Calculated properties

Calculations on tetragonal Mg1 O6 Sn5 [No. 99] (at 4.5 GPa) with rev-vdW-DF2 yield a volume per atom of 16 Å³/atom.

With BEEF-vdW, we obtain for rhombohedral Co4 Ge2 Ni1 [No. 166] a magnetic moment of 0.3 μ_B/atom.

Calculations on BaFeRhO6 [P312] (at 1.5 GPa) with BLYP (remark: doubtful) yield a density of electronic states g(E) within roughly 0.2 eV on either side of the Fermi level of 0.263 states/eV per atom, a degree of spin polarisation around E_F of 50.81 % and a maximum site-projected spin moment of 1.938 μ_B.

Calculations on hexagonal Lu3 O1 [No. 193] (-1.6% biaxial strain in the (10-10) plane) with DFT-r2SCAN (remark: doubtful) yield an E_strain of 5.218 meV atom⁻¹.

With DFT-PBEsol, we obtain for tetragonal Mn4 Ni1 Ta5 [No. 123] (at 8 GPa) a density of electronic states g(E) within roughly 0.2 eV on either side of the Fermi level of 0.560 states/eV per atom.

With DFT-r2SCAN, we obtain for monoclinic ordered InGa0.5Al0.5O3 [No. 8] (+1% biaxial strain in the (010) plane) an E_strain of 1.826 meV atom⁻¹ and an avg. in-plane stress (+ = tension) of 2.857 GPa.

Calculations on tetragonal Cr1 Cu1 Ga2 Hf2 Ir2 [No. 115] with DFT (LDA) yield a magnetic moment of 0.2 μ_B/atom.

Calculations on triclinic C5H9Br4Hg2NO2 [No. 1] (on the lattice of C5H9Cl4Hg2NO2) with rVV10 yield an electron band mass of 0.69 mₑ.

Calculations on SrNiTeO6 [P312] with MS1 yield a volume per atom of 13 Å³/atom.

Calculations on hexagonal Bi1 Fe1 Sb1 Sc3 Ti3 [No. 189] with SevenNet-0 (machine-learned potential) yield an arithmetic mean of the Voigt and Reuss shear moduli of 25.20 GPa, an aggregate Young's modulus Y (VRH) of 67.53 GPa, a highest Γ-point phonon frequency of the simulation cell of 334.9 cm-1, a total energy with respect to the P-6-ordered phase of 0.736 meV atom⁻¹, a Poisson's ratio ν_H in the Hill approximation of 0.340 and a longitudinal wave velocity of the polycrystalline aggregate of 4.129 km s⁻¹.

Calculations on orthorhombic As1 Ca1 N1 Sr2 [No. 74] with DFT-r2SCAN yield an E_f of -1.2 eV per atom.

Calculations on tetragonal ordered Sc0.25Ga0.5Al0.25N [No. 82] with SevenNet-l3i5 (machine-learned potential) yield an elastic stiffness coefficient c44 of 104.7 GPa, a Poisson's ratio ν_H in the Hill approximation of 0.304, a longitudinal wave velocity of the polycrystalline aggregate of 7.510 km s⁻¹, a S-wave velocity of the polycrystalline material of 3.983 km s⁻¹ and a Θ_D (elastic) of 576.3 K.

Calculations on tetragonal Au3 Sb1 Y4 [No. 139] with DFT-PBEsol yield a lowest zone-center optical phonon frequency (negative if imaginary) of 26.83 cm-1.

Calculations on orthorhombic Cr5 Fe1 [No. 65] with DFT-PBEsol yield a volumetric mass density of 7.906 g/cm^3, a mean distance to the closest neighbouring atom of 2.419 Å, an a of 3.963 Å, a b of 11.85 Å, a length of lattice vector c of 2.824 Å and a mean Fe-site bond distance (CN = 14) of 2.589 Å.

Calculations on orthorhombic Cu1 Hf6 Mo1 [No. 47] (on the lattice of Ti6MoCu) with r²SCAN+SOC yield a computed electronic band gap of 0.0 eV.

With rSCAN, we obtain for orthorhombic Ag2 K1 P1 Se4 [No. 23] (on the lattice of KAu2PSe4) an electron band mass of 0.98 mₑ.

Calculations on Fe4PtNi [P6/mmm] with DFT (LDA) yield a density of electronic states g(E) within roughly 0.2 eV on either side of the Fermi level of 1.291 states/eV per atom, a degree of spin polarisation around E_F of 34.84 % and a maximum site-projected spin moment of 1.804 μ_B.

With r²SCAN+D4, we obtain for triclinic C14H12O8S4 [No. 2] (-0.5% uniaxial strain along [001]) a volume per atom of 11 Å³/atom. Measurements on unstrained C14H12O8S4 (P-1) find a volume of 11.43 Å³/atom (100 K, diffraction).

With DD-RSH-CAM, we obtain for trigonal Bi1 Cl6 K1 Mg1 [No. 149] (at 3 GPa) a computed electronic band gap of 6.2 eV.

With OFR2, we obtain for Mo3VSe4Te4 [Pm] (-3% uniaxial strain along [010]) a density of electronic states g(E) within roughly 0.4 eV on either side of the Fermi level of 0.403 states/eV per atom.

Calculations on tetragonal Ga1 Na1 S2 [No. 122] with DFT-PBEsol yield an E_f of -1.0 eV per atom.

Calculations on tetragonal Al3 Au1 In2 Se8 [No. 81] with evGW0@r²SCAN yield a computed lowest direct bandgap of 1.820 eV and a 50th-percentile optical transition energy of 6.269 eV.

Calculations on beta-PbO [Pbcm] (at 0.5 GPa) with HSEsol yield a computed lowest direct bandgap of 3.288 eV. Experimentally, PbO (P4/nmm) at ambient pressure has a smallest direct gap of 2.84 eV (300 K, optical absorption).

Calculations on Mg3Ga2O6 [R3m] with r²SCAN+rVV10 yield an electron band mass of 0.31 mₑ.

Calculations on CoPtCu2Al4 [P4mm] with DFT-PBEsol yield an E_f of -0.5 eV per atom.

Calculations on tetragonal lithium cyanamide (Li2CN2) [No. 139] (-0.5% biaxial strain in the (001) plane) with optB88-vdW yield an electron band mass of 0.81 mₑ.

Calculations on monoclinic K1 Li1 O4 Zn3 [No. 8] with DFT-HSE06 yield an E_f of -1.6 eV per atom.

Calculations on cubic Ba2 Mn1 S6 U1 [No. 225] (+1% uniaxial strain along [110]) with r²SCAN+SOC yield a maximum site-projected spin moment of 4.002 μ_B and a maximum absolute local orbital moment of 0.432 μ_B.

With MS2, we obtain for hexagonal scandium nitride (ScN) [No. 187] a computed electronic band gap of 0.2 eV. Measurements on ScN (Fm-3m) find a band gap of 0.9 eV.

Calculations on Cd7Sn2 [P-31m] with DFT (LDA) yield a computed electronic band gap of 0.0 eV.

With PBEsol+DMFT, we obtain for orthorhombic B4 Co3 Fe4 Pd1 [No. 38] (+5.4% shear strain between [100] and [010]) a largest paramagnetic-state d-shell local moment at long times of 1.042 μ_B, a highest instantaneous on-site magnetic moment of the d electrons of 1.999 μ_B and a mass enhancement m*/m of 2.068.

Calculations on B2 MgLa with DFT-r2SCAN yield a computed electronic band gap of 0.0 eV. As measured, it has a band gap of 0 eV (a metal, no gap).